HfPo (P63/mmc): theory against experiment

Lattice constant a. Calculations give 3.758 Å with r2SCAN. In the lab it is 4.058 Å.

Lattice constant c. Calculations give 8.301 Å with r2SCAN. Experiment gives 6.717 Å (NiAs type, 298 K).

Volume. Calculations give 24.71 Å³/atom with N12, 24.59 Å³/atom with PBEsol+SOC, 26.18 Å³/atom with rev-vdW-DF2, 24.61 Å³/atom with OFR2, 25.52 Å³/atom with HSE06, 25.38 Å³/atom with HISS, 25.35 Å³/atom with r²SCAN+SOC, 24.87 Å³/atom with TM, 25.25 Å³/atom with PET-MAD-S 1.6 (machine-learned potential), 25.38 Å³/atom with r2SCAN, 24.6 Å³/atom with PBEsol and 25.05 Å³/atom with WC. Experiment gives 23.95 Å³/atom (diffraction).